crystal & space group & case & theory & result & observed \\
\hline
NaFe2AgF7 & Imma & - & PBE+U & lattice constant a 7.320 Å; lattice constant b 10.79 Å; lattice constant c 7.762 Å & - \\
Hf2Ti3N5 & R-3m & - & PBEsol & lattice constant a 3.075 Å; lattice constant c 37.23 Å; density 9.320 g/cm³; mean distance to the nearest neighbour 2.153 Å; shortest distance from Ti to its first shell of neighbours 2.119 Å; longest distance from Ti to its first shell of neighbours 2.164 Å & - \\
W2MoSi6 & C222 & - & LDA & lattice constant a 4.561 Å; lattice constant b 7.907 Å; lattice constant c 6.568 Å; density 8.862 g/cm³; mean distance to the nearest neighbour 2.547 Å; shortest distance from Si to its first shell of neighbours 2.541 Å & - \\
C54 titanium digermanide & - & ε_[010] = -0.75%, uniaxial & PBEsol & lattice constant a 4.996 Å; lattice constant b 8.463 Å; lattice constant c 8.739 Å; density 6.943 g/cm³; mean distance to the nearest neighbour 2.610 Å; shortest distance from Ge to its first shell of neighbours 2.610 Å & TiGe2 (Fddd): a = 8.618, b = 5.037, c = 8.796 Å (powder XRD, on the paper's own axes); unstrained TiGe2 (TiSi2 type, Fddd): density 6.69 g/cm³ (X-ray) \\
EuCrSi3 & P6_3mc & - & PBE+U & lattice constant a 6.010 Å; lattice constant c 5.544 Å & - \\
niobium diarsenide & C2/m & - & PBE & lattice constant a 9.436 Å; lattice constant b 3.410 Å; lattice constant c 7.866 Å; density 7.313 g/cm³; mean distance to the nearest neighbour 2.627 Å; β of the conventional cell 119.4 ° & a = 9.356, b = 3.383, c = 7.797 Å (powder X-ray diffraction, on the paper's own axes), density 7.41 g/cm³ (monoclinic) \\
YGa2Al3N6 & P3m1 & - & PBE & lattice constant a 3.252 Å; lattice constant c 15.93 Å; density 4.476 g/cm³; mean distance to the nearest neighbour 1.951 Å; shortest distance from Ga to its first shell of neighbours 1.982 Å; longest distance from Ga to its first shell of neighbours 1.990 Å & - \\
D022 niobium trialuminide & - & - & PBEsol & lattice constant a 3.826 Å; lattice constant c 8.573 Å; density 4.601 g/cm³; mean distance to the nearest neighbour 2.705 Å & a = 3.845, c = 8.601 Å (D0_22); NbAl3 (DO22, I4/mmm): density 4.5 g/cm³ (approximate) \\